crystal	symmetry	system	method	result	experiment
ZnTlNaS$_{2}$	C2/m	-	LDA	electron effective mass m* 0.45 m_0	-
Ta$_{4}$W$_{3}$Nb$_{2}$	P-3m1	-	SevenNet-0 (machine-learned potential)	bulk modulus K 233 GPa	-
MoMgSrBaO$_{6}$	F-43m	pressurized to 15 GPa	r²SCAN+SOC	mean atomic volume 12 Å^3/atom	-
GaZn$_{2}$Ru	P6$_{3}$/mmc	-	PET-OMat-S (machine-learned potential)	elastic stiffness c44 29.72 GPa; Poisson's ratio ν$_{H}$ in the Hill approximation 0.362; longitudinal wave speed c$_{L}$ in a polycrystal 4.391 km s⁻¹; polycrystalline transverse sound velocity 2.040 km s⁻¹; Debye temperature from elastic constants 273.0 K	-
InY$_{3}$Mg$_{2}$	P-3m1	-	r²SCAN+D3(BJ)-ATM	E$_{f}$ -0.3 eV atom⁻¹	-
RuLi$_{2}$Br$_{6}$	R-3	-	PBEsol+DMFT	calculated E$_{g}$ 0.0 eV	-
PtTl$_{2}$Br$_{5}$F	I4mm	-	GGA-PBEsol	calculated E$_{g}$ 1.2 eV	-
Pb$_{2}$Ge$_{3}$C	Imm2	-	HSE	E$_{f}$ 0.6 eV atom⁻¹	-
cubic BaZrO3	Pm-3m	+1.5% shear strain between [110] and [001]	SG4	energy relative to the unstrained structure 0.868 meV per atom; shear stress 1.274 GPa	-
Sc3InAlN5	R3m	-	r²SCAN	mean atomic volume 11 Å^3/atom	-
KLiPdCl6	P312	-1.6% biaxial strain in the (11-20) plane	mBEEF	calculated minimum direct energy gap 1.955 eV	-
MgNaTeI	P3m1	-	mBEEF	E$_{f}$ -1.2 eV atom⁻¹	-
Ti$_{3}$Ge	Pm-3n	-	LDA	average DOS within approximately ±0.2 eV of the Fermi level 1.444 states/eV per atom; arithmetic mean of the Voigt and Reuss shear moduli 60.42 GPa; E$_{VRH}$ 159.4 GPa; elastic stiffness c11 249.6 GPa; elastic stiffness c12 95.37 GPa; elastic stiffness c44 51.28 GPa	-
Sn$_{2}$YZn	P4/mmm	-	LDA	average DOS within approximately ±0.2 eV of the Fermi level 0.440 states/eV per atom; Fermi velocity averaged over the Fermi surface 7.033 10⁵ m/s	-
ThNa$_{2}$Br$_{6}$	P-31m	-	rVV10	calculated E$_{g}$ 3.7 eV	-
rhombohedral molybdenum disulfide	-	-	BEEF-vdW	mean atomic volume 19 Å^3/atom	volume = 17.68 Å³/atom (diffraction)